At the GW (G0W0 from PBE) level, antifluorite Na₂S (P = 6 GPa) shows a theoretical smallest direct gap of 4.879 eV. According to DFT-PBEsol, AlB2-type TiB2 (P6/mmm) has a volume of 8 Å³ per atom. In the lab, TiB2 (P6/mmm) shows a volume of 8.55 Å³/atom (diffraction). According to DFT-PBEsol, intermetallic TiTaMoAl₅ (No. 123) has a density of states within about 0.2 eV of the Fermi level of 0.618 states/eV per atom, a shear modulus (Hill average) of 62.39 GPa, a Young's modulus (Hill average) of 162.6 GPa, an elastic constant C11 of 183.9 GPa, an elastic constant C12 of 151.5 GPa and an elastic constant C13 of 92.92 GPa. According to GW (G0W0 from PBEsol), AlN (aluminum nitride) (P = 4.5 GPa) has a theoretical band gap of 6.0 eV. Experiment gives AlN (wurtzite, P63mc) at ambient pressure a band gap of 6.2 eV (298 K). At the HSE06@PBE level, CaCSe₃ (No. 167) shows a theoretical smallest direct gap of 1.971 eV. According to PET-OMat-S (machine-learned potential), intermetallic TiCoCu₂ (No. 99) has a formation energy of -0.1 eV per atom. At the revTPSS level, intermetallic Li₇Zn (No. 187) (remark: doubtful: it includes the strain energy of another functional's geometry) shows a formation energy of 0.0 eV per atom. According to DFT-PBE, Na₂Te (sodium telluride) (No. 225) (+1.6% uniaxial deformation along [110], cell otherwise fixed) has an energy relative to the unstrained cell of 1.165 meV/atom and a uniaxial stress, positive in tension of 0.537 GPa. At the MS2 level, NaCl-type SrTe shows a mean electron effective mass of 0.36 electron masses. At the DFT-PBEsol level, β-MoB₂ shows a lattice constant a of 3.000 Å, a lattice constant c of 20.80 Å, a density of 7.226 g/cm³, a mean distance to the nearest neighbour of 1.928 Å, a shortest distance from Mo to its first shell of neighbours of 2.210 Å and a longest distance from Mo to its first shell of neighbours of 2.356 Å. Experiment gives it a = 3.012, c = 20.94 Å (powder XRD) and a density of 7.12 g/cm³ (rhomb). According to HSE06@PBE, defect chalcopyrite ZnGa₂Te₄ has a theoretical band gap of 1.6 eV. Experimentally, it has a band gap of 1.35 eV (defect chalcopyrite, 298 K). According to DFT-PBEsol, Ba (No. 225) has an electron-phonon coupling constant λ of 0.393 and an electrons' mean free path at 300 K of 4.804 nm.